DFT results

[rSCAN] ScGeSbTe4 (space group R3m, rhombohedral), isolated sheet, 1 layer (remark: doubtful: it includes the strain energy of another functional's geometry): formation energy per atom = -0.32 eV atom⁻¹
[PBEsol] (010)-oriented YScInN3 surface (space group Imm2, orthorhombic), 4.7 Å film: average nearest-neighbor distance = 2.236 Å, z_max − z_min of the slab's atomic positions = 2.599 Å, minimum nearest-neighbour distance = 2.142 Å
[PET-OMat-S (machine-learned potential)] B2 RuAl (space group Pm-3m), (110) surface, 8.5 Å film: surface energy γ = 2.10 J/m²
[PET-OMat-S (machine-learned potential)] (010)-oriented PdNiSi2 surface (space group Pmc21, orthorhombic), 17.8 Å film: surface energy γ = 1.51 J/m²
[PBE] Si6C3SnGe2 (space group Cm): mean interatomic distance between tin and its 3 nearest neighbouring atoms = 2.316 Å, mean interatomic distance between germanium and its 3 nearest neighbouring atoms = 2.124 Å
[PBE] wurtzite GaN (space group P63mc), W substituting for Ga, under +0.75% of biaxial strain in the (0001) plane, 1 in 18: substitutional energy = 4.07 eV
[LDA] AlGa3As4 (space group Cm), (010) surface, 6.0 Å film: average nearest-neighbor distance = 2.420 Å, z_max − z_min of the slab's atomic positions = 4.413 Å, minimum nearest-neighbour distance = 2.396 Å
[PBEsol+D3] (11-20)-oriented LaAuO2 surface (space group R-3m, rhombohedral), 7.8 Å film: surface energy γ = 1.10 J/m²
[PET-OMat-S (machine-learned potential)] Ga3PAsSb (space group P3m1, trigonal), neutral point defect v(Ga) (next to 3 As and 1 Sb), 24-atom cell, from the pure elements: formation energy = 2.31 eV
[PBE] (110)-oriented NaFeF3 surface (space group Cmcm, orthorhombic), 12.1 Å film: magnetic moment per atom = 0.80 Bohr magnetons per atom
[LDA] willemite-II Si3N4, point defect S(N), 1 in 16 (remark: doubtful): total spin magnetic moment of the cell = 0.000 μ_B, highest spin magnetic moment among all atomic sites = 0.000 μ_B
[PBE] PtZnAl4, (100)-cut slab, about 9 Å thick, with Tl for the outermost Al: WF = 3.80 eV
[PBE] (10-10)-oriented δ-AuSn surface, 3.8 Å film: average nearest-neighbor distance = 2.796 Å, z_max − z_min of the slab's atomic positions = 1.942 Å, minimum nearest-neighbour distance = 2.796 Å
[PET-OMAD-S+D3(BJ) (machine-learned potential)] ordered Bi4Te2.5Se0.5 (space group P2/m, monoclinic): volume = 31.1 A^3/atom
[PBEsol] rock-salt CsBr (space group Fm-3m, cubic): cell length a = 7.201 Å [measured: a = 7.23 Å (β, rock-salt)]
[PBE] Rb2Mg8YLuSb8 (space group C2/m) (remark: doubtful: it includes the strain energy of another functional's geometry): ΔE_mix vs. P2/m RbMg4LuSb4 and P2/m RbMg4YSb4 = 0.166 meV per atom
[PBE] (001)-oriented NiAl2 surface (space group Immm, orthorhombic), 16.0 Å film: WF = 4.11 eV
[r2SCAN] TiVRuC (space group P-3m1, trigonal): bulk modulus K = 242 GPa
[LDA] Li6VBr8 (space group I4/mmm, tetragonal), point defect Te(Br) (6-fold site), 1 in 16: total spin magnetic moment of the cell = 5 μ_B, highest spin magnetic moment among all atomic sites = 2.224 μ_B
[PBE] (111)-oriented body-centered cubic W surface, 7.4 Å film: average nearest-neighbor distance = 2.608 Å, z_max − z_min of the slab's atomic positions = 5.930 Å, minimum nearest-neighbour distance = 2.536 Å
[WC] BaCd2CSe (space group P3m1, trigonal), neutral point defect Se(Cd) (7-fold site), under -1% of biaxial strain in the (0001) plane (on the ordered crystal's own axes), 30-atom cell, from the pure elements (remark: doubtful: it includes the strain energy of another functional's geometry): formation energy = 0.34 eV
[SevenNet-0 (machine-learned potential)] MoGeSi (space group Pnma), neutral Si vacancy, 24-atom cell, from the pure elements (remark: doubtful: it relaxed to a cell whose proportions differ from the given one's by over 8%): formation energy = 1.63 eV
[HSEsol] beta-InSe, isolated sheet, 2 layers: calculated band-gap energy = 1.77 eV [measured: InSe (P63/mmc): band gap = 1.34 eV (as the energy of the lowest free exciton, at 17 K, by optical absorption, on a single crystal)]
[PBEsol] (001)-oriented ordered Zr0.5Ti0.5Si2 surface (space group C2/m, monoclinic), 14.4 Å film: WF = 4.23 eV